Computed values

Sr3CaMn3TiO12 (Pma2) by r2SCAN meta-GGA → Néel point 95 K, mean-field transition temperature T_MF 189 K, Weiss temperature θ_W -281 K, total magnon bandwidth W_mag 43 meV, maximum magnon velocity 12 km/s, slowest spin-wave velocity v_sw 6.9 km/s
Y-Fe-Au compound Y2FeAu (P4/mmm) by r2SCAN meta-GGA (remark: With all its spins parallel, the crystal lies 5.8 meV per spin above this order in r2SCAN, which is far less than in the model. So its spins don't follow the model, and none of these values can be relied on) → Néel point 464 K, mean-field transition temperature T_MF 607 K, Weiss temperature θ_W 479 K, total magnon bandwidth W_mag 228 meV, maximum magnon velocity 26 km/s
Suzuki-phase Na6FeCl8 by r2SCAN+U → Néel point 0.38 K, mean-field transition temperature T_MF 0.82 K, total magnon bandwidth W_mag 0.19 meV, maximum magnon velocity 0.16 km/s, slowest spin-wave velocity v_sw 0.01 km/s
Ti3ZnAl2 (Cmmm) by r2SCAN meta-GGA → Néel point 168 K, Weiss temperature θ_W 236 K, total magnon bandwidth W_mag 444 meV, maximum magnon velocity 25 km/s, slowest spin-wave velocity v_sw 8.7 km/s
VSbSe (C2/m) by r2SCAN meta-GGA → Néel point 192 K, mean-field transition temperature T_MF 394 K, Weiss temperature θ_W 143 K, maximum magnon velocity 40 km/s
calcium ruthenium oxide Ca4Ru2O9 (P2_1/c) by r2SCAN meta-GGA → Néel point 92 K, mean-field transition temperature T_MF 189 K, slowest spin-wave velocity v_sw 6.4 km/s
iron selenide Fe2Se (Cmcm) by r2SCAN meta-GGA → Néel point 981 K
Hf-Co-Ga compound Hf2CoGa (P2_1/m) by r2SCAN meta-GGA (remark: The state that began with all its spins parallel has lost its moments, and lies 20 meV per spin above this order in r2SCAN, which is far less than parallel spins do in the model. So its spins don't follow the model, and none of these values can be relied on) → Néel point 101 K, Weiss temperature θ_W -239 K
rubidium cobalt vanadium selenide RbCoVSe3 (P2_1/m) by r2SCAN meta-GGA → Néel point 218 K, mean-field transition temperature T_MF 567 K, maximum magnon velocity 49 km/s
Y-V-Ru compound YV2Ru2 (I4/mmm) by r2SCAN meta-GGA (remark: The state that began with all its spins parallel has lost its moments, and lies 3.1 meV per spin above this order in r2SCAN, which is far less than parallel spins do in the model. So its spins don't follow the model, and none of these values can be relied on) → Néel point 169 K, Weiss temperature θ_W -32 K, maximum magnon velocity 100 km/s, slowest spin-wave velocity v_sw 75 km/s
Na-Mn-Bi compound NaMnBi (P4/nmm) by r2SCAN meta-GGA → Néel point 260 K, mean-field transition temperature T_MF 769 K, total magnon bandwidth W_mag 88 meV, maximum magnon velocity 25 km/s; vs expt.: Néel temperature = 375 K (PbFCl type)
rubidium thallium manganese bromide Rb3TlMn2Br9 (P-3m1) by r2SCAN meta-GGA → Néel point 142 K, mean-field transition temperature T_MF 192 K, Weiss temperature θ_W 21 K, total magnon bandwidth W_mag 40 meV, maximum magnon velocity 11 km/s
europium tantalum oxide EuTa2O6 (Pnma) by r2SCAN+U → Néel point 1.6 K, mean-field transition temperature T_MF 3.7 K, Weiss temperature θ_W -2.7 K, total magnon bandwidth W_mag 0.30 meV, maximum magnon velocity 0.13 km/s, slowest spin-wave velocity v_sw 0.05 km/s
barium zinc iridium oxide BaZnIrO5 (C2/c) by r2SCAN meta-GGA (remark: With all its spins parallel, the crystal lies 55 meV per spin above this order in r2SCAN, which is far more than in the model. So its spins don't follow the model, and none of these values can be relied on) → Néel point 66 K, mean-field transition temperature T_MF 99 K, Weiss temperature θ_W -62 K, total magnon bandwidth W_mag 23 meV, maximum magnon velocity 11 km/s, slowest spin-wave velocity v_sw 6.2 km/s
europium chromium arsenide EuCr2As2 (I4/mmm) by r2SCAN+U → Néel point 885 K, mean-field transition temperature T_MF 1330 K, Weiss temperature θ_W 75 K, total magnon bandwidth W_mag 397 meV; vs expt.: Néel temperature = 680 K (for Cr, give or take 40, of the Cr moments, by neutron diffraction), Curie-Weiss temperature = 19 K (for Eu, in the basal plane, from the magnetic susceptibility, on a single crystal)
Ba2GaTiS5 (Cmc21) by r2SCAN+rVV10 → Néel point 6.8 K, mean-field transition temperature T_MF 42 K, Weiss temperature θ_W 30 K
vanadium iridium phosphide VIrP (Pnma) by r2SCAN meta-GGA → Néel point 582 K, maximum magnon velocity 75 km/s, slowest spin-wave velocity v_sw 62 km/s
Ti2VAuN (P4/mmm) by r2SCAN meta-GGA (remark: With all its spins parallel, the crystal lies 97 meV per spin above this order in r2SCAN, which is far more than in the model. So its spins don't follow the model, and none of these values can be relied on) → Néel point 439 K, mean-field transition temperature T_MF 625 K, Weiss temperature θ_W 440 K, total magnon bandwidth W_mag 161 meV, maximum magnon velocity 19 km/s, slowest spin-wave velocity v_sw 14 km/s
9R-BaMnO3 (R-3m) by r2SCAN meta-GGA → Néel point 187 K, mean-field transition temperature T_MF 345 K, Weiss temperature θ_W -357 K, total magnon bandwidth W_mag 69 meV, maximum magnon velocity 19 km/s, slowest spin-wave velocity v_sw 13 km/s; vs expt.: Néel temperature = 350 K (9H, approximate)
HfCo2Zn (P4/mmm) by r2SCAN meta-GGA (remark: The state that began with all its spins parallel has lost its moments, and lies 14 meV per spin above this order in r2SCAN, which is far less than parallel spins do in the model. So its spins don't follow the model, and none of these values can be relied on) → Néel point 626 K
Ca2MnS3 (Pnma) by r2SCAN meta-GGA → Néel point 47 K
Sc-Co-Ni-Au compound Sc4CoNi2Au (R-3m) by r2SCAN meta-GGA → Néel point 410 K, mean-field transition temperature T_MF 444 K, Weiss temperature θ_W -96 K, total magnon bandwidth W_mag 289 meV
T′-La2CuO4 (I4/mmm) by r2SCAN meta-GGA (remark: The state that began with all its spins parallel has lost its moments, and lies 41 meV per spin above this order in r2SCAN, which is far less than parallel spins do in the model. So its spins don't follow the model, and none of these values can be relied on) → Néel point 140 K; vs expt.: Néel temperature = 317 K (K2NiF4 type)
brownmillerite-type Sr2MnGaO5 by r2SCAN meta-GGA → Néel point 148 K, mean-field transition temperature T_MF 227 K, Weiss temperature θ_W -224 K, total magnon bandwidth W_mag 33 meV, maximum magnon velocity 14 km/s, slowest spin-wave velocity v_sw 9.0 km/s